manganese bismuth arsenide (Mn2BiAs) (P-6m2); RPBE; calculated bandgap energy 0.00 eV
orthorhombic NiGe, +1.6% axial strain along [100] at fixed cross-section; GGA-PBEsol; near-Fermi-level density of states (DOS, window half-width ≈ 0.2 eV) 0.278 states/eV per atom
manganese tin carbide (Mn3SnC) (Pm-3m), +1% (001) biaxial strain; DFT-LDA; near-Fermi-level density of states (DOS, window half-width ≈ 0.2 eV) 0.858 states/eV per atom; spin polarisation in the vicinity of the Fermi level -34.62 %; largest on-site spin moment 1.030 μB [experiment: Mn3SnC (Pm-3m): ordered moment = 2.3 μB (for Mn, give or take 0.1, the larger of two different Mn moments, at 6 K, by neutron diffraction, on a powder)]
intermetallic Ru2RhCo (Pmm2); PET-OMat-S (machine-learned potential); compression modulus 232 GPa
lautite (CuAsS) (Pnma), +1% (010) biaxial strain; PET-OMAD-S (machine-learned potential); mean atomic volume 19.1 Å³/atom [experiment: unstrained CuAsS (Pnma): volume = 19.35 Å³/atom (298 K, diffraction)]
tin silicide (SnSi7) (P-43m); GGA-PBE; mean atomic volume 22.1 Å³/atom
Ge1 Hf1 O8 Si2 (I-4m2), in the HfZrSi2O8 lattice; HSE06 hybrid DFT; calculated bandgap energy 2.29 eV
MoReS2Se2 (P3m1); PBE+D3(BJ); ΔEf -0.55 eV atom⁻¹